Computed values

Experiment gives CsPbBr3 (Pm-3m) a volume of 40.45 Å³/atom (diffraction). We ran DFT-PBE on cubic perovskite cesium lead bromide and found that its V/N is 43.1 A^3/atom.
When a nanosheet of GeSnO2 is calculated with HSE06@PBE, the calculated minimum direct band gap is 3.848 eV.
When barium manganese oxide (BaMn4O8) [No. 166] is calculated with DFT-PBE, the net magnetic moment μ is 0.77 μB per atom.
We ran DFT-PBEsol on TiInP2 [P4/mmm] and found that its lowest zone-centre optic mode frequency (negative when imaginary) is -75.90 1/cm.